- L12 NbRu3 (Pm-3m), La substituting for Nb, 1 in 8: r2SCAN cell parameter a 3.901 Å, mean dopant-site bond length (CN = 12) 2.883 Å, per-atom volume change ΔV/V0 2.321 %
- Ta4CdRh11 (Amm2), close pair: HSE06 density of electronic states g(E) within roughly 0.4 eV on either side of the Fermi level 0.372 states/eV per atom
- Hf5TiPdSb (hafnium titanium palladium antimonide) (No. 25): PBEsol atomic volume 19.4 Å^3/atom
- OsAl2 (I4/mmm), (001) surface, 8.3 Å film: SevenNet-0 (machine-learned potential) surface energy per unit area 1.14 J/m2
- ordered InP0.5As0.5 (100) (No. 29), 10.9 Å thick film: PET-OMat-S (machine-learned potential) surface energy per unit area 0.39 J/m2
- ordered ZnS0.25Se0.75 (No. 8): BEEF-vdW (remark: doubtful: it includes the strain energy of another functional's geometry) ΔHf -0.75 eV per atom
- CaPt2Ga2 (P4/nmm), (100) surface, 4.1 Å film: HISS+SOC (remark: doubtful) density of electronic states g(E) within roughly 0.2 eV on either side of the Fermi level 0.251 states/eV per atom
- Pd-Ni compound PdNi3 (No. 12): HSE06 (remark: doubtful: the cells may be in different spin or electronic states, so their differences needn't come from the stated change) total magnetic moment per atom 0.76 Bohr magnetons per atom; vs lab value: Ni0.75Pd0.25 (alloy, Fm-3m): saturation moment per atom = 0.59 μB
- Fe-Co compound Fe2Co3 (No. 156), Al on the Fe site (Al_Fe) (site 1 of 4), doped with 25% aluminum: r2SCAN density of electronic states g(E) within roughly 0.4 eV on either side of the Fermi level 0.890 states/eV per atom, degree of spin polarisation around EF -67.89 %, M_tot per cell 18.73 Bohr magnetons, highest spin moment of any atom 2.873 Bohr magnetons
- Mn-Fe-Co-Ni compound Mn2FeCo5Ni12 (No. 6): PET-OMat-S (machine-learned potential) shear modulus (VRH average) 86.06 GPa, Hill Young's modulus EH 222.9 GPa, highest Γ-point phonon frequency of the simulation cell 292.1 1/cm, E_mix (ref. MnFe3Ni6 and MnCo3Ni6, both P21/m) -3.793 meV per atom, ν_VRH 0.295, aggregate compressional wave velocity VP 5.826 km s⁻¹
- AlIn3P2SbAs (No. 8): r2SCAN effective mass of electrons 0.08 m0
- Hf2Ti3C4 (hafnium titanium carbide) (No. 12), Si on the C site (Si_C) (next to 1 Hf and 5 Ti), site fraction 1/12: PBEsol density of electronic states g(E) within roughly 0.4 eV on either side of the Fermi level 0.309 states/eV per atom
- Ba-In-Al compound Ba5InAl5 (No. 187), neutral H in an interstitial position (H_i), supercell size: 33 atoms, reference: pure elements: r2SCAN+SOC (remark: doubtful: it includes the strain energy of another functional's geometry) defect formation enthalpy ΔHf -0.54 eV
- BaZnTiSe4 (barium zinc titanium selenide), slab cut parallel to the (100) plane, film thickness ~12 Å, plane indexed on the ordered lattice, Te replacing the outermost Se atoms: HISS ionization potential (IP) 6.43 eV
- SrAl2As2 (P63/mmc), neutral As vacancy, 40-atom cell: HSE06 (remark: doubtful) M_tot per cell 0.499 Bohr magnetons, highest spin moment of any atom 0.022 Bohr magnetons
- Nb-Mo-Ru compound Nb3MoRu (No. 63), (010) surface plane, 16.1 Å thick film: r2SCAN surface energy per unit area 3.04 J/m2